DFT results

- CGe7 in Pmm2, no. 25: optB88-vdW near-Fermi-level density of states (DOS, window half-width ≈ 0.2 eV) 0.065 states/eV per atom
- LiBC4As4 in P-43m, no. 215: r2SCAN calculated lowest direct bandgap 2.979 eV
- barium aluminum niobate in Fm-3m, no. 225, -2.4% uniaxial strain parallel to [111]: r2SCAN calculated Eg 3.37 eV
- Ca2SrBa3S6 in Cm, no. 8: PBEsol (remark: without LO-TO splitting) top zone-centre optical mode 275 cm⁻¹
- In3Zn3La3Eu2Ca in Imm2, no. 44: PBEsol net magnetic moment μ 1.22 μ_B/atom
- orthorhombic silicon diselenide: r2SCAN+D3(BJ) (remark: doubtful: two programs disagree under rev-vdW-DF2) lattice constant b 9.669 Å [observed: b = 9.68 Å (quoted from Pearson's Handbook, on the paper's own axes)]
- Mg3Ag2In in P4/mmm: MACE-MPA-0 (machine-learned potential) C44 29.34 GPa, ν (Hill average) 0.326, polycrystalline longitudinal elastic wave velocity vl 3.628 km s⁻¹, transverse sound velocity vt of the polycrystalline aggregate 1.843 km s⁻¹, ΘD (elastic) 226.4 K
- Heusler-type trimanganese silicide: r2SCAN near-Fermi-level density of states (DOS, window half-width ≈ 0.2 eV) 0.438 states/eV per atom, average vF 2.918 10⁵ m/s, spin polarisation of the electronic states near the Fermi level -90.77 %, largest local magnetic moment (spin contribution) 1.652 Bohr magnetons [observed: ordered moment = 1.72 μB (DO3, for Mn, B site)]
- WSc2B6 in P6/mmm, no. 191: PET-OMAD-S (machine-learned potential) lowest q = 0 optical phonon frequency ν_opt (minus sign if imaginary) 210.5 cm⁻¹
- silver tantalate in R-3c, no. 167: PBEsol calculated lowest direct bandgap 1.870 eV
- Nb3MoAl2C2 in P3m1: r2SCAN+SOC calculated Eg 0.00 eV
- ordered AgGaS0.5Te1.5 in P3m1, no. 156, keeping the In2Ga2STe3 lattice: BEEF-vdW near-Fermi-level density of states (DOS, window half-width ≈ 0.2 eV) 0.747 states/eV per atom
- zinc-blende beryllium selenide, sheared by +3% between the [001] and [110] axes: r2SCAN E_strain 3.398 meV atom⁻¹, τ_shear 2.103 GPa
- AlCaNO in Pmc21, no. 26: r2SCAN V/N 13.3 A^3/atom
- AuNi in P4/nmm, no. 129, at p = 4 GPa: PET-OMat-S (machine-learned potential) V/N 14.0 A^3/atom
- RhCu2Al in P4/mmm: PET-OMAD-S (machine-learned potential) V/N 12.4 A^3/atom
- ordered Ga0.25Al0.75As0.5Sb0.5 in P3m1, no. 156, sheared by +3.38% between the [0001] and [11-20] axes: r2SCAN avg. NN distance rNN 2.518 Å, shortest Al nearest-neighbour distance 2.472 Å, longest center-to-vertex distance in the Al coordination polyhedron 2.670 Å
- GaAlPBi in Pmm2, no. 25, keeping the GaAlPSb lattice: BLYP calculated Eg 0.00 eV
- W4TaMo in Cmmm, no. 65: r2SCAN calculated density 17.36 g/cm3, avg. NN distance rNN 2.746 Å, lattice parameter along the a axis 4.507 Å, lattice constant b 9.558 Å, c-axis lattice parameter 4.496 Å, mean bond length between the Mo site and its 8 nearest neighbours 2.767 Å
- Sn3Se4Te2 in C2/m, no. 12: rVV10 formation energy per atom -0.23 eV/atom
- CaPtSe6 in P-1: r2SCAN (remark: doubtful) relative permittivity εr (electronic contribution, averaged over directions) 7.829, mean long-wavelength refractive index 2.798
- Mg4CdSe5 in R3m: LDA average electron effective mass 0.14 m_e
- PbHgCu2S2Se2 in Fmm2, no. 42: r2SCAN calculated density 6.595 g/cm3, avg. NN distance rNN 2.403 Å, lattice parameter along the a axis 8.114 Å, lattice constant b 8.172 Å, c-axis lattice parameter 11.50 Å, mean bond length between the Pb site and its 4 nearest neighbours 2.670 Å
- InCsBr3 in Imm2, no. 44, biaxially strained by -3% in the (001) plane: PBEsol E_strain 5.185 meV atom⁻¹, ⟨σ∥⟩ (tension positive) -0.699 GPa
- AgIF6 in Fm-3m, no. 225: WC (remark: doubtful: it includes the strain energy of another functional's geometry) formation energy per atom -1.43 eV/atom
- CdAuCsSe2 in Cmme, no. 67: PBEsol formation energy per atom -0.68 eV/atom
- magnesium orthosilicate in Fd-3m, no. 227: r2SCAN lowest q = 0 optical phonon frequency ν_opt (minus sign if imaginary) 213.2 cm⁻¹, mean κ_lat (T = 300 K) 35.73 W m⁻¹ K⁻¹, average κL at 300 K (isotopically pure) 36.98 W m⁻¹ K⁻¹ [observed: Mg2SiO4 (forsterite, Pnma): thermal conductivity = 5.06 W/(m K) (293 K)]
- cuprous oxide in Fm-3m, no. 225: optB88-vdW (remark: without LO-TO splitting) top zone-centre optical mode 83 cm⁻¹ [observed: Cu2O (cuprite, Pn-3m): highest zone-centre phonon = 605 cm⁻¹ (single crystal, infrared reflectance with Kramers-Kronig transformation)]
- ordered GaP0.75As0.25 in P3m1, no. 156, biaxially strained by -1% in the (11-20) plane: PBEsol+D3(BJ) V/N 20.4 A^3/atom
- PdAg7 in Fm-3m: HISS lowest q = 0 optical phonon frequency ν_opt (minus sign if imaginary) 70.80 cm⁻¹
- N2Se3O in Cc, no. 9: rVV10 formation energy per atom 0.40 eV/atom
- orthorhombic zinc germanium nitride, biaxially strained by +2.25% in the (001) plane: HSE06 calculated lowest direct bandgap 3.066 eV [observed: unstrained ZnGeN2 (Pna21): band gap = 3.4 eV (photoluminescence)]